{"compound": "rhombohedral Mg2LaTaO6", "space_group": "R-3", "system": "under uniaxial strain of +3% in the [11-20] direction", "method": "HSE06", "calculated energy gap [eV]": 5.69}
{"compound": "orthorhombic Al7N3As3Sb", "space_group": "Imm2", "method": "PET-OMAD-S (machine-learned potential)", "remark": "without LO-TO splitting", "highest Γ-point phonon frequency [cm^-1]": 622}
{"compound": "RhCoAl2", "space_group": "Pm-3m", "method": "PET-OMat-S (machine-learned potential)", "mean atomic volume [Å³ per atom]": 12.6}
{"compound": "WRu", "space_group": "Pm-3m", "method": "HSE06", "remark": "doubtful: the cell is unstable against strain in DFT", "C11 [GPa]": 199.0, "C12 [GPa]": 353.2, "C44 [GPa]": 120.8}
{"compound": "orthorhombic Ir2InB", "space_group": "Cmcm", "system": "under uniaxial strain of -1% in the [010] direction", "method": "PBEsol", "elastic strain energy [meV atom⁻¹]": 1.122, "σ (uniaxial, tension positive) [GPa]": -2.600}
{"compound": "orthorhombic Pb2Sn2SeS3", "space_group": "Cmmm", "system": "under uniaxial strain of +0.5% in the [001] direction", "method": "N12", "mean atomic volume [Å³ per atom]": 25.8}
{"compound": "trigonal Ga4N2PAs", "space_group": "P3m1", "system": "P3m1 ordered phase, 10% dissimilar pairs", "method": "r2SCAN", "formation enthalpy [eV per atom]": -0.26}
{"compound": "C4F6", "space_group": "R-3m", "system": "+3% biaxial strain in the (0001) plane", "method": "rVV10", "remark": "doubtful: two programs disagree under rVV10", "mean atomic volume [Å³ per atom]": 14.1}
{"compound": "rhombohedral Ac2SeH4", "space_group": "R-3m", "method": "DSH", "calculated E_g^dir [eV]": 3.975}
{"compound": "monoclinic GaAl3N4", "space_group": "C2/m", "method": "WC", "calculated energy gap [eV]": 3.16, "expt.": "Al0.75Ga0.25N (alloy, wurtzite, P63mc): band gap 5.25 eV (film, 300 K, deep-UV photoluminescence)"}
{"compound": "rhombohedral SbCr2AlO6", "space_group": "R3", "method": "PBEsol", "C33 [GPa]": 231.8, "C44 [GPa]": 91.46, "largest local magnetic moment (spin contribution) [μB]": 2.541, "Poisson's ratio ν_H in the Hill approximation": 0.322, "longitudinal sound speed in the polycrystalline material [km s⁻¹]": 7.307, "polycrystalline shear wave velocity [km s⁻¹]": 3.741}
{"compound": "monoclinic InScGe2O7", "space_group": "C2", "system": "keeping the YScGe2O7 lattice", "method": "r2SCAN", "average nearest-neighbor distance [Å]": 1.828, "mean In-site bond distance (CN = 6) [Å]": 2.223}
{"compound": "NaRhS2", "space_group": "R-3m", "method": "PBEsol", "electron band mass [mₑ]": 0.35}
{"compound": "tetragonal Hf3VCo4", "space_group": "P4/mmm", "system": "+1% (001) biaxial strain", "method": "SevenNet-l3i5 (machine-learned potential)", "mean atomic volume [Å³ per atom]": 14.9}
{"compound": "orthorhombic C2Br3N", "space_group": "Cmc21", "system": "under 3 GPa", "method": "TASK", "electron band mass [mₑ]": 1.23}
{"compound": "rhombohedral NiZrO3", "space_group": "R-3", "method": "GAM", "electron band mass [mₑ]": 2.26}
{"compound": "triclinic AgAlSiTe2Se2", "space_group": "P1", "method": "PET-OMAD-S (machine-learned potential)", "modulus of rigidity (Hill average) [GPa]": 17.90, "VRH-averaged elastic modulus E [GPa]": 45.53, "highest Γ-point phonon frequency of the simulation cell [cm^-1]": 408.8, "total energy minus that of the C2 configuration in which 100% of pairs are unlike [meV atom⁻¹]": 16.34, "Poisson's ratio ν_H in the Hill approximation": 0.272, "longitudinal sound speed in the polycrystalline material [km s⁻¹]": 3.372}
{"compound": "tetragonal HfSc2Cu", "space_group": "P4/mmm", "method": "PET-OMat-S (machine-learned potential)", "incompressibility [GPa]": 78}
{"compound": "orthorhombic Fe3CuPtNi7", "space_group": "Pmmm", "method": "r2SCAN", "mean atomic volume [Å³ per atom]": 11.4}
{"compound": "orthorhombic BaCu3O4", "space_group": "Cmmm", "system": "under uniaxial strain of -1.5% in the [100] direction", "method": "PBEsol", "density of electronic states g(E) within roughly 0.2 eV on either side of the Fermi level [states/eV per atom]": 0.336, "spin polarization P close to the Fermi level [%]": 2.65, "σ (uniaxial, tension positive) [GPa]": -3.033}
{"compound": "ThSi2-type YSi2", "space_group": "I41/amd", "system": "+0.5% (110) biaxial strain", "method": "PBEsol", "mean atomic volume [Å³ per atom]": 18.8, "expt.": "unstrained YSi2 (P6/mmm): volume 17.71 Å³/atom (diffraction)"}
{"compound": "triclinic C7H5NO5", "space_group": "P-1", "method": "N12", "direction-averaged hole mass m_h (harmonic mean) [mₑ]": 3.565}
{"compound": "tetragonal RuCo2NiAl4", "space_group": "P4/mmm", "system": "biaxially strained by +2.4% in the (100) plane, cell otherwise fixed", "method": "SevenNet-0 (machine-learned potential)", "elastic strain energy [meV atom⁻¹]": 16.10, "average of the two in-plane principal stresses (tension taken as positive) [GPa]": 8.174}
{"compound": "triclinic MgMn2NbO6", "space_group": "P1", "method": "HSE06", "cell length a [Å]": 5.085, "lattice parameter b [Å]": 5.169, "c-axis lattice parameter [Å]": 5.504, "calculated density [g/cm3]": 4.893, "average nearest-neighbor distance [Å]": 1.939}